| Formula | Symmetry | System | Method | Computed band gap [eV] | observed |
|---|---|---|---|---|---|
| LaIn₃ | Pm-3m | without spin polarization | r2SCAN | 0.00 | LaIn3 (Pm-3m): band gap = 0 eV (a metal, no gap) |